DFT results

Compound	Symmetry	System	Theory	Remark	Result	observed
δ2-MoN	-	+1% strain applied along the [11-20] axis	MACE-MPA-0 (machine-learned potential)	-	volume 10.0 Å³ per atom	unstrained MoN (P63mc): volume = 10.01 Å³/atom (diffraction)
Pt3TeSe5	P3m1	-	optB86b-vdW	-	calculated band gap 0.00 eV	-
ordered Hf0.5Zr0.5O2	P21/m	biaxially strained by -0.5% in the (010) plane	WC	doubtful: the differences between the cells may be largely numerical noise or rounding	electron effective mass 0.82 electron masses	-
WMo2N3	P-6m2	-	PET-OMat-S (machine-learned potential)	without LO-TO splitting	highest zone-center phonon 574 cm⁻¹	-
PtSe2	-	isolated sheet, εyy = +2.4%, other strain components zero, y in-plane and ⊥ shortest lattice vector	PBE	-	ionization energy 5.67 eV	-
fluorite-type Al2Cu	Fm-3m	biaxially strained by -3% in the (001) plane	r2SCAN	without LO-TO splitting	highest zone-center phonon 332 cm⁻¹	-
zinc-blende GaBi	F-43m	-	PBE	-	lattice constant a 6.451 Å; density 6.895 g/cm³; mean distance to the nearest neighbour 2.793 Å	-
TiSiC2	P3m1	-	PET-OMAD-S (machine-learned potential)	-	volume 11.6 Å³ per atom	-
C	-	isolated sheet, uniaxially strained in-plane by -1%, normal to a shortest lattice vector	HSE06	doubtful	work function 4.24 eV	-
Pb2TiSnO6	P4mm	-	MACE-MPA-0 (machine-learned potential)	-	volume 13.8 Å³ per atom	-
ordered Sc0.75Al0.25N	R-3m	-0.5% strain applied along the [11-20] axis	PBE	-	lattice constant c 30.51 Å; density 4.212 g/cm³; mean distance to the nearest neighbour 2.190 Å; shortest distance from Al to its first shell of neighbours 2.122 Å; longest distance from Al to its first shell of neighbours 2.141 Å; mean transverse strain 0.109 %	-
Hf4NbN5	R-3m	-	SCAN	doubtful: it includes the strain energy of another functional's geometry	formation energy -1.79 eV per atom	-
ReSeTe	-	sheet	PBE	-	mean distance to the nearest neighbour 2.591 Å; height between the outermost atoms 3.198 Å; lattice constant a 3.583 Å; mean distance from the Re site to its 6 nearest neighbours 2.616 Å	-
Hf3SSe5	P3m1	-	PET-OMAD-S+D3(BJ) (machine-learned potential)	-	bulk modulus 44 GPa	-
Sr2InSbN4	C2/m	-	PBE	-	calculated band gap 0.44 eV	-
beta-V2H	C2/m	biaxially strained by +3% in the (001) plane	PET-MAD-S 1.6 (machine-learned potential)	-	energy relative to the unstrained cell 11.16 meV/atom; mean in-plane stress, positive in tension 6.263 GPa	-
antifluorite Li2Te	-	under 4 GPa pressure	CHGNet 0.3.0 (machine-learned potential)	-	volume 20.5 Å³ per atom	Li2Te (Fm-3m) at ambient pressure: volume = 22.93 Å³/atom (diffraction)
Ag3PS4	Pmn21	+2.4% biaxial strain in the (001) plane	r2SCAN	-	calculated smallest direct gap 1.514 eV	unstrained Ag3PS4 (Pmn21): band gap = 2.43 eV (powder, diffuse reflectance)
ordered W0.5Mo0.5O2	Cm	under 2 GPa pressure	rev-vdW-DF2	-	calculated band gap 0.74 eV	-
HgZn3S3Se	P3m1	-	PBEsol	-	lattice constant a 3.907 Å; lattice constant c 12.96 Å; density 5.545 g/cm³; mean distance to the nearest neighbour 2.362 Å	-
SnO2	Pbca	-	MACE-MPA-0 (machine-learned potential)	-	bulk modulus 152 GPa	SnO2 (rutile, P42/mnm): bulk modulus = 203 GPa
Cd3PSb	Cmme	at the lattice parameters of Cd3PAs	LDA	-	density of states within about 0.2 eV of the Fermi level 0.255 states/eV per atom	-
rhodochrosite (MnCO3)	-	+1% strain applied along the [11-20] axis	PET-OMat-S (machine-learned potential)	-	energy relative to the unstrained cell 0.516 meV/atom; uniaxial stress, positive in tension 1.514 GPa	-
Ni	Fm-3m	-	SevenNet-0 (machine-learned potential)	-	shear modulus (Hill average) 83.36 GPa; Young's modulus (Hill average) 222.6 GPa; elastic constant C11 292.4 GPa; elastic constant C12 191.7 GPa; elastic constant C44 116.9 GPa	shear modulus = 76 GPa (electroformed), Young's modulus = 207 GPa (fcc, average), C11 = 246.5 GPa (cubic, single crystal, 298 K), C12 = 147 GPa (fcc, single crystal), C44 = 124.7 GPa (cubic, single crystal, 298 K)
Li5PS4Cl2	Amm2	biaxially strained by +1% in the (001) plane	PBEsol	-	calculated smallest direct gap 2.705 eV	-
Ge2ZrTiO6	Fm-3m	-	r2SCAN	-	formation energy -2.17 eV per atom	-
rock-salt HfC	Fm-3m	-	PBEsol	-	density 12.96 g/cm³; lattice constant a 4.605 Å; mean distance from the Hf site to its 6 nearest neighbours 2.303 Å	density = 12.7 g/cm³ (face-centred cubic, theoretical density), a = 4.64 Å
LaTiO2Te	P4/mmm	-	LDA	doubtful: it includes the strain energy of another functional's geometry	formation energy -2.02 eV per atom	-
Hf5SiN8	F-43m	-	PBE	without LO-TO splitting	highest zone-center phonon 822 cm⁻¹	-
Hf5Si3	P63/mcm	at the lattice parameters of Ti5Si3	PBEsol	-	calculated band gap 0.00 eV	-
PbSe	-	sheet	BLYP	-	electron affinity 3.04 eV	-
YCoSn	Pnma	-	PBE	-	lattice constant a 7.270 Å; lattice constant b 4.584 Å; lattice constant c 7.350 Å	-